Simulation summary

Q: What does LDA give for trirutile-type magnesium ditantalate(100) (7.1 Å thick)?
A: The electron affinity is 5.17 eV.

Task: estimate the PBE result for MgGeAsP (I212121).
Answer: mean distance from As to its 4 nearest neighbours 2.540 Å

Task: estimate the optB88-vdW result for Ta on the Nb site (TaNb) in D0a NbNi3 (1 of 8 replaced) (remark: doubtful: it includes the strain energy of another functional's geometry).
Answer: substitution energy -0.19 eV

Q: What does PBE0 give for Ge4Si (Imma)?
A: The computed widest gap near the Fermi level is 1.500 eV and the computed gap between filled and empty levels is 1.500 eV.
In the lab, Ge0.8Si0.2 (alloy, Fd-3m) shows a band gap of 0.86 eV (single crystal).

Q: What does PBE give for CdHg4Se5(100) (I-4m2) (8.9 Å thick)?
A: The surface energy is 0.14 J/m2.

Q: What does AM05 give for Pb2SnSe2Te (Imm2) (remark: doubtful: it includes the strain energy of another functional's geometry)?
A: The energy of formation is -0.48 eV/atom.

Q: What does r2SCAN give for the (101) surface of CuO (P42/mmc) (10.1 Å film)?
A: The work function is 5.46 eV.
In experiments on CuO (tenorite, C2/c), the work function is 5.3 eV.

Q: What does PBEsol give for the (11-20) surface of CaCuP (P63/mmc) (8.0 Å film)?
A: The surface energy is 1.23 J/m2.

Task: estimate the r2SCAN result for Sb on the Hg site (SbHg) in HgZn3S4 (P-4m2) (ε_biaxial = +1.2%, strain plane (001) in the ordered-cell basis, doping level 1/4).
Answer: substitution energy 2.22 eV

Q: What does LAK give for a neutral Hf-on-Nb antisite in Hf3NbN4 (Pm-3m) (32-atom cell) (remark: doubtful)?
A: The density of states within about 0.4 eV of the Fermi level is 0.344 states/eV per atom.

Task: estimate the HSE06@PBE result for calcium nitride fluoride (Ca2NF) (R-3m).
Answer: computed smallest direct gap 2.990 eV

Task: estimate the PET-OMAD-S (machine-learned potential) result for a neutral Nb antisite on the Ta site (NbTa) in TaNbC2 (R-3m) (pure-element reservoirs, 28-atom supercell).
Answer: defect formation energy 0.13 eV

Task: estimate the r2SCAN result for Au4In4Sn3Sb (Pm).
Answer: energy of formation -0.16 eV/atom

Task: estimate the PBEsol result for a (001) film of Pb (about 7 Å thick).
Answer: work function 3.82 eV

Task: estimate the LDA result for TaNbN2 (P-6m2).
Answer: volume 10.5 Å³/atom

Task: estimate the PBE result for GaBP2 (R3m) (under +1.6% of biaxial strain in the (0001) plane ({111} on the underlying cubic axes)).
Answer: lattice constant a 3.602 Å and lattice constant c 17.64 Å

Task: estimate the PBEsol result for SnGeSeTe (Cm).
Answer: lattice constant a 7.239 Å, lattice constant b 4.180 Å, lattice constant c 7.378 Å, density 6.266 g/cm³, mean distance to the nearest neighbour 2.854 Å and mean distance from Se to its 6 nearest neighbours 2.913 Å

Task: estimate the r2SCAN result for Ru4CoNiAl6 (Cmmm).
Answer: largest spin moment on one atom 0.847 μB

Q: What does PBEsol give for AgAu (P4/mmm)?
A: The bulk modulus is 147 GPa.

Q: What does PBEsol give for a neutral Si antisite on the Ge site (SiGe) in Si2GeSn (Pmm2) (32-atom supercell)?
A: The mean outward shift of the defect site's first shell of neighbours is -0.036 Å and the largest shift of a host atom is 0.036 Å.

Task: estimate the PBE+D2 result for InGaS3 (R32).
Answer: computed band gap 0.46 eV
Measurements on InGaS3 (P61) find a band gap of 2.73 eV (imaging spectroscopic ellipsometry).

Task: estimate the r2SCANh result for Ge3SiO8 (P2/m).
Answer: computed widest gap near the Fermi level 3.542 eV and computed gap between filled and empty levels 3.542 eV

Task: estimate the r2SCAN+D3(BJ) result for a 2D slab of diantimony tritelluride (Sb2Te3).
Answer: electron affinity 4.15 eV

Q: What does PBE give for Ge2COS (Cc)?
A: The volume is 18.3 Å³/atom.

Q: What does PW91 give for a neutral Ir monovacancy (VIr) in Al2Ir (P4/mmm) (supercell size: 24 atoms, chemical potential limit: Ir-rich) (remark: doubtful: it includes the strain energy of another functional's geometry)?
A: The defect formation energy is 2.50 eV.

Task: estimate the SevenNet-0 (machine-learned potential) result for neutral interstitial O (O_{i}) in phenacite-type trigermanium tetranitride (supercell size: 28 atoms, chemical potential limit: Ge-rich).
Answer: defect formation energy 1.60 eV

Task: estimate the MACE-MPA-0 (machine-learned potential) result for In10Al2AsPSb10 (P1).
Answer: volume 33.6 Å³/atom

Q: What does PBEsol give for willemite-II trisilicon tetranitride?
A: The lattice constant a is 6.455 Å, the density is 3.465 g/cm³, the mean distance to the nearest neighbour is 1.747 Å and the mean distance from Si to its 4 nearest neighbours is 1.747 Å.
As measured, Si3N4 (phase not stated) has a density of 3.1 g/cm³ (bulk).

Q: What does MACE-MPA-0 (machine-learned potential) give for TiMoCo (Ima2) (remark: without LO-TO splitting)?
A: The top optical phonon is 254 cm-1.

Task: estimate the PET-MAD-S 1.6 (machine-learned potential) result for Pb4Te3S (Pm-3m).
Answer: volume 33.2 Å³/atom

Q: What does PBE give for Mg3Cu3As4 (P-43m)?
A: The lattice constant a is 5.887 Å.

Task: estimate the PBEsol result for Sb2O3 (Pccn).
Answer: energy of formation -1.41 eV/atom
When Sb2O3 (Pccn) is measured, the formation enthalpy is -1.469 eV/atom (orthorhombic, single crystal, 298 K).